Compound	Symmetry	System	Method	Remark	Result	observed
TiAl2	Cmmm	Mn_Al (site 1 of 3), 1 in 24	r2SCAN+rVV10	doubtful	total spin magnetic moment of the cell 2.888 μB	-
Pt2CuAl	P4/mmm	-	hybrid DFT (HSE06)	-	density of states N(E) averaged over approximately EF ± 0.4 eV 0.170 states/eV per atom	-
Hf2Pt9Zn	P4/mmm	Ti substituting for Hf, 1 in 8	DFT-PBEsol	-	density of states N(E) averaged over approximately EF ± 0.4 eV 0.503 states/eV per atom	-
VHg2Ga	P4/mmm	-	DFT-PBEsol	-	density of states N(E) averaged over approximately EF ± 0.4 eV 0.816 states/eV per atom; Hill-averaged shear modulus GH 42.44 GPa; Young's modulus E in the Hill approximation 113.5 GPa; C11 168.5 GPa; C12 92.60 GPa; C13 94.24 GPa	-
Pb3Sn3S2Se4	P-3m1	(10-10) surface, 7.3 Å film	HISS	doubtful: it includes the strain energy of another functional's geometry	surface energy per unit area 0.23 J m⁻²	-
Cd2SSe	I-42d	(1 1 0) surface, 6.3 Å film	HISS	-	calculated direct gap Eg,dir 2.891 eV	-
Sn8GeSi7	P-4	V_Sn^{0} (site 4 of 4), 32-atom cell, from the pure elements	hybrid DFT (HSE06)	doubtful: it includes the strain energy of another functional's geometry	ΔEf 2.41 eV	-
Na2InRhO4	P2/m	Tl_In, 1 in 4	DFT-PBEsol	-	calculated width of the largest electronic gap close to EF 0.956 eV; calculated gap between the highest occupied and lowest unoccupied levels 0.956 eV	-
K2CuSb	Cmcm	Ba_K, 1 in 16	hybrid DFT (HSE06)	-	calculated width of the largest electronic gap close to EF 1.565 eV; calculated gap between the highest occupied and lowest unoccupied levels 0.000 eV	-
Rh14CuAl	P4/mmm	Cu_Rh^{0} (site 2 of 5), 32-atom cell	DFT-PBEsol	-	density of states N(E) averaged over approximately EF ± 0.4 eV 1.316 states/eV per atom	-
Cu2Sn3	P6_3/mmc	(0001) surface, 12.6 Å film	DFT (LDA)	-	density of states N(E) averaged over approximately EF ± 0.2 eV 0.504 states/eV per atom	-
In2HfSiO7	Cm	(0 1 0) surface, 8.8 Å film	DFT-PBEsol	-	IP 6.95 eV	-
Cd4O2TeSe	I-4	-	MACE-MPA-0 (machine-learned potential)	-	Hill-averaged shear modulus GH 14.99 GPa; Young's modulus E in the Hill approximation 41.36 GPa; highest Gamma-point phonon wavenumber of the calculated cell 369.5 cm⁻¹; Cd2OSe–Cd2OTe mixing energy (I-42d endmembers as reference) 13.51 meV/atom; Poisson's ratio from the Hill-averaged bulk and shear moduli 0.380; polycrystalline longitudinal sound velocity 3.559 km/s	-
NbCo4Cu	F-43m	Ir_Co, 1 in 16	r2SCAN+rVV10	-	energy of substitution -0.31 eV	-
Ba7SrPd2Au6	Fmm2	-	DFT (r2SCAN)	-	cell volume per atom 32.4 Å^3/atom	-
BaScCuS3	Cmcm	P_S (6-fold site), 1 in 18	DFT (r2SCAN)	-	calculated width of the largest electronic gap close to EF 1.004 eV; calculated gap between the highest occupied and lowest unoccupied levels 0.000 eV	undoped BaScCuS3 (Cmcm): band gap 2.06 eV (powder, diffuse reflection spectroscopy)